Na4OBr2 (I4/mmm): theory against experiment

Lattice constant a: calculated: DFT (LDA) 4.395 Å; DFT-HSE06 4.515 Å; DFT-PBEsol 4.495 Å | lab: 4.521 Å (anti-K2NiF4 type)
Lattice constant c: calculated: DFT (LDA) 14.51 Å; DFT-HSE06 14.95 Å; DFT-PBEsol 14.85 Å | lab: 14.908 Å (X-ray diffraction)
Volume: calculated: DFT-HSE06 21.77 Å³/atom; r²SCAN+rVV10 20.92 Å³/atom; SevenNet-l3i5 (machine-learned potential) 22.43 Å³/atom; DFT-PBE 22.36 Å³/atom; the RPA on the volume (on PBEsol's orbitals) 21.18 Å³/atom; PET-MAD-S 1.6 (machine-learned potential) 21.33 Å³/atom; DFT-PBEsol 21.43 Å³/atom; MACE-MPA-0 (machine-learned potential) 22.41 Å³/atom; WC 21.6 Å³/atom; PET-OMAD-S (machine-learned potential) 21.49 Å³/atom; DFT (LDA) 20.02 Å³/atom; DFT-r2SCAN 21.33 Å³/atom; optPBE-vdW 22.03 Å³/atom | lab: 21.77 Å³/atom (diffraction)